DFT results

We ran PET-OMAD-S (machine-learned potential) on Ti2MoAl [P42/mmc] and found that its compression modulus is 140 GPa.
When Mn3Pb [Cmcm] is calculated with PBEsol, the mean density of states in a window of roughly ±0.2 eV centred on EF is 1.321 states/eV per atom, the spin polarization near the Fermi level is 34.83 %, the Voigt–Reuss–Hill shear modulus is 60.18 GPa, the Hill Young's modulus EH is 155.9 GPa, the largest on-site spin moment is 1.657 Bohr magnetons and the polycrystalline Poisson's ratio ν (Hill average) is 0.295.
We ran rVV10 on Zn4Se3Te [Pmm2] and found that its minimum optical phonon frequency ω_min at the Γ point (imaginary modes negative) is 43.39 1/cm.
We ran PET-OMAD-S (machine-learned potential) on CuGaSn [F-43m] and found that its Voigt–Reuss–Hill shear modulus is 15.45 GPa, its Hill Young's modulus EH is 43.29 GPa, its stiffness matrix element C11 is 103.4 GPa, its stiffness matrix element C12 is 57.81 GPa, its stiffness matrix element C44 is 11.86 GPa and its polycrystalline Poisson's ratio ν (Hill average) is 0.401.
We ran PET-OMat-S (machine-learned potential) on rock-salt ZnSe (+1% biaxial strain in the (001) plane) and found that its cell volume per atom is 19.7 Å³ per atom. Measurements on unstrained ZnSe (F-43m) find a volume of 22.55 Å³/atom (diffraction).
When SrLaAg2Sn2 [P-3m1] is calculated with SevenNet-l3i5 (machine-learned potential) (remark: without LO-TO splitting), the highest phonon wavenumber at q = 0 (without LO–TO splitting) is 139 1/cm.
We ran PBEsol on CaSnO3 [Imma] and found that its E_f is -2.35 eV/atom.
When TaAu2 [P21/m] is calculated with HSE06, the calculated E_gap is 0.00 eV.
When Hf5S2Se6Te2 [P3m1] is calculated with rVV10, the stiffness matrix element C33 is 42.58 GPa, the stiffness matrix element C44 is 10.73 GPa and the polycrystalline Poisson's ratio ν (Hill average) is 0.240.
When In3Ga4P7 [R3m] is calculated with PET-OMat-S+D3(BJ) (machine-learned potential), the E_f is -0.28 eV/atom.
When SrNiAuCd [R3m] is calculated with PBEsol, the stiffness matrix element C13 is 26.72 GPa, the stiffness matrix element C33 is 68.68 GPa, the stiffness matrix element C44 is 17.27 GPa, the polycrystalline Poisson's ratio ν (Hill average) is 0.315, the polycrystalline longitudinal sound velocity is 3.171 km/s and the transverse sound velocity vt of the polycrystalline aggregate is 1.649 km/s.
When CaB2Te4 [Cccm] is calculated with r2SCAN+rVV10, the E_f is -0.32 eV/atom.